Simulation summary

According to r2SCAN, Sr$_{2}$LaTaO$_{6}$ (R-3, No. 148) has an E$_{f}$ of -3.4 eV atom⁻¹.
At the PBEsol level, Rb$_{2}$NaInF$_{6}$ (I4/m, No. 87) ((110) in-plane biaxial strain of +2.4%) (remark: without LO-TO splitting) shows a highest-frequency Γ mode without LO–TO splitting of 485 cm-1.
According to PBEsol, Ba$_{2}$SrAs$_{2}$ (P-3m1, No. 164) (remark: doubtful: the gap is so narrow that the bands may be inverted) has an electron effective mass m* of 0.37 m_0.
At the HSE06 level, Sr$_{3}$Zn$_{3}$BiAs$_{2}$H$_{3}$ (R3, No. 146) (pressurized to 10 GPa) shows a volume of 17 Å³/atom.
In experiments on AlSb (F-43m), the thermal conductivity is 57 W/(m K) (300 K, handbook value) and the thermal conductivity is 60 W/(m K) (298 K, undoped). In experiments on AlSb (zincblende, F-43m), the thermal conductivity is 0.56 W/(cm K) (polycrystal, 300 K, large grain). According to r2SCAN, AlSb (P42/mnm) has a lowest optical-branch frequency at the BZ center (negative for an imaginary mode) of 19.34 cm-1, an average κ$_{L}$ at 300 K of 19.65 W/(m K), a basal-plane (⊥ c) lattice thermal conductivity at T = 300 K of 17.14 W/(m K) and a lattice thermal conductivity κ$_{L}$ along c at 300 K of 24.67 W/(m K).
According to r2SCAN, Nb2Pt (I4/mcm) (+1.6% biaxial strain in the (001) plane) (remark: without LO-TO splitting) has a highest-frequency Γ mode without LO–TO splitting of 269 cm-1.
At the PBEsol level, SrCu$_{2}$SiS$_{4}$ (I-42m, No. 121) (remark: doubtful) shows an electron effective mass m* of 0.50 m_0.
According to PBEsol, PdAlSn (F-43m, No. 216) has a volume of 19 Å³/atom.